TM gives RhSn<sub>2</sub> in Cmce a DOS near E<sub>F</sub> (about ±0.4 eV) of 0.383 states/eV per atom.
r2SCAN gives Ag2CuGeSe4 in I-4 an E<sub>f</sub> of -0.24 eV/atom.
r2SCAN predicts that Ta<sub>3</sub>ZrW<sub>2</sub>C<sub>3</sub> in P3m1 has a calculated band gap E<sub>g</sub> of 0.00 eV.
PBEsol predicts that SrCo4P3 in P4/mmm (on the lattice of SrRh4P3) has a DOS near E<sub>F</sub> (about ±0.2 eV) of 0.840 states/eV per atom.
PBEsol gives K<sub>2</sub>AuAgTe<sub>2</sub> in C2/m a density of 4.821 g/cm^3, a mean nearest-neighbor separation of 2.916 Å, a unit cell dimension a of 15.88 Å, a unit-cell edge length b of 5.008 Å, a c of 5.530 Å and a lattice angle β of the conventional cell of 91.80 °.
PBEsol gives Ni<sub>2</sub>CuIn in Pmmn a volume per atom of 12.8 Å³ per atom.
HSE06+D3 gives C<sub>3</sub>H<sub>12</sub>GaN in R3m (under an applied pressure of 8 GPa) (remark: without LO-TO splitting) an ω<sub>max</sub>(Γ) of 3184 cm-1.
r2SCAN gives Ga<sub>2</sub>Al<sub>3</sub>AsSb<sub>4</sub> in Cm (remark: doubtful) an electron band mass of 0.09 mₑ.
Stillinger-Weber (force field) gives Hg<sub>2</sub>Zn<sub>3</sub>STe<sub>4</sub> in R3m an incompressibility of 52 GPa.
PET-OMat-S (machine-learned potential) gives Zr3AlC in Pm-3m (+0.5% biaxial strain in the (001) plane) a volume per atom of 18.6 Å³ per atom.
HLE17 gives TiNbNi2Zn2 in P-3m1 (-1.5% biaxial strain in the (0001) plane) a DOS near E<sub>F</sub> (about ±0.2 eV) of 0.632 states/eV per atom.
rVV10 gives C<sub>7</sub>H<sub>10</sub>O<sub>5</sub> in P1 (under an applied pressure of 4 GPa) a volume per atom of 7.1 Å³ per atom. Experiment gives C7H10O5 (P1) at ambient pressure a volume of 8.71 Å³/atom (100 K, diffraction).
PBEsol predicts that Rh<sub>2</sub>CoAl<sub>3</sub> in Cmmm has an E<sub>f</sub> of -0.90 eV/atom.
M06-SX predicts that MnPdSeS<sub>3</sub> in Cm has a largest local magnetic moment (spin contribution) of 3.741 Bohr magnetons.
PBEsol predicts that YWO<sub>4</sub> in I4<sub>1</sub>/a (under an applied pressure of 6 GPa) has a volume per atom of 11.6 Å³ per atom.
vdW-DF-cx gives Ca<sub>2</sub>W<sub>2</sub>N<sub>5</sub> in C2/m (+4.5% [010]/[001] shear strain) a DOS near E<sub>F</sub> (about ±0.2 eV) of 0.185 states/eV per atom.